Computed values

| formula | space group | system | functional | remark | E$_{form}$ [eV per atom] | lab value |
|---|---|---|---|---|---|---|
| InSb3Te6 | - | sheet | SCAN | doubtful: it includes the strain energy of another functional's geometry | -0.12 | - |
| Ru$_{6}$MoSi$_{6}$ (ruthenium molybdenum silicide) | P6/mmm | - | PBE | - | -0.25 | - |
| LaAl$_{2}$Ge$_{2}$ (lanthanum aluminum germanide) | P-3m1 | - | PBE | - | -0.48 | - |
| B2 HfRu | Pm-3m | - | PET-MAD-S 1.6 (machine-learned potential) | - | -0.88 | formation enthalpy -183.6 kJ/mol (calorimetry) |
| ZrVC$_{2}$ (zirconium vanadium carbide) | R-3m | - | MACE-MPA-0 (machine-learned potential) | - | -0.58 | - |
| magnesium germanium nitride (MgGeN$_{2}$) | P3m1 | - | PBE+D3(BJ) | doubtful: it includes the strain energy of another functional's geometry | -0.49 | - |
| sodium acid fluoride (NaHF$_{2}$) | R-3m | - | PBEsol+D3(BJ) | - | -2.31 | formation enthalpy -920.5 kJ/mol (298.15 K, evaluated thermochemical table) |
| NbSnS$_{4}$ (niobium tin sulfide) | P-6m2 | - | optB88-vdW | - | -0.70 | - |
| SnSSe | - | sheet | MACE-MPA-0 (machine-learned potential) | - | -0.36 | - |
| Zn$_{2}$Mn$_{3}$O$_{8}$ (zinc manganese oxide) | C2/m | - | PBEsol | - | -1.69 | - |
| C$_{3}$GeSi$_{8}$ | Cm | - | AM05 | doubtful: it includes the strain energy of another functional's geometry | 0.34 | - |
| C$_{2}$HfSi | P3m1 | P3m1 chemical order, 38% hetero-pairs | PBE | - | -0.10 | - |
| intermetallic Eu$_{2}$Ni$_{2}$Ga | Pbam | - | PBE+U | - | -0.18 | - |
| HfTa$_{3}$Si$_{4}$ (hafnium tantalum silicide) | Pmm2 | - | LAK | doubtful: it includes the strain energy of another functional's geometry | -0.20 | - |
| Ag3SiP7 | P21/m | - | SCAN | doubtful: it includes the strain energy of another functional's geometry | -0.06 | - |
| MoNbS2Se2 | P-6m2 | - | PBE+D3(BJ) | - | -0.89 | - |